{"formula": "CsCl-type yttrium antimonide", "sg": "Pm3̄m", "xc": "GGA-PBEsol", "average volume per atom [Å3/atom]": 26.3, "lab value": "YSb (Fm-3m): volume 29.28 Å³/atom (diffraction)"}
{"formula": "Ag₃Cu₅", "sg": "P2/m", "case": "-1.5% biaxial strain in the (001) plane", "xc": "GGA-PBEsol", "average volume per atom [Å3/atom]": 13.4}
{"formula": "Co₆CuAg", "sg": "Pmm2", "xc": "EAM (force field)", "average volume per atom [Å3/atom]": 12.1}
{"formula": "6H hexagonal perovskite Ba₃SrTa₂O₉", "case": "at 6 GPa", "xc": "GGA-PBEsol", "average volume per atom [Å3/atom]": 15.4, "lab value": "Ba3SrTa2O9 (P63/m) at ambient pressure: volume 16.35 Å³/atom (diffraction)"}
{"formula": "Mg₂MnIBr₅", "sg": "Cm", "case": "spins alternating (010) planes", "xc": "r2SCAN+rVV10", "average volume per atom [Å3/atom]": 28.1}
{"formula": "Ir₂B₃", "sg": "P6₃/mmc", "xc": "MACE-MPA-0 (machine-learned potential)", "remark": "doubtful: it relaxed to a cell whose proportions differ from the given one's by over 8%", "average volume per atom [Å3/atom]": 9.8}
{"formula": "TaFeGa₅", "sg": "P4/mmm", "case": "-0.75% biaxial strain in the (001) plane", "xc": "DFT-LDA", "average volume per atom [Å3/atom]": 14.6}
{"formula": "Sb₃Se₄", "sg": "P6₃/m", "xc": "r2SCAN+SOC", "average volume per atom [Å3/atom]": 28.6}
{"formula": "Sc₂Co₉Ga", "sg": "P4/mmm", "xc": "HISS", "average volume per atom [Å3/atom]": 13.7}
{"formula": "In₅GaN₅As", "sg": "P3m1", "xc": "r2SCAN meta-GGA", "average volume per atom [Å3/atom]": 16.6}
{"formula": "carbon dioxide", "sg": "P4₂/mnm", "case": "at 1 GPa", "xc": "PBEsol+D3", "average volume per atom [Å3/atom]": 12.8, "lab value": "CO2 (Pa-3) at ambient pressure: volume 14.82 Å³/atom (150 K, diffraction)"}
{"formula": "V₉Nb₂", "sg": "C2/m", "case": "at 12 GPa", "xc": "GGA-PBEsol", "average volume per atom [Å3/atom]": 13.1}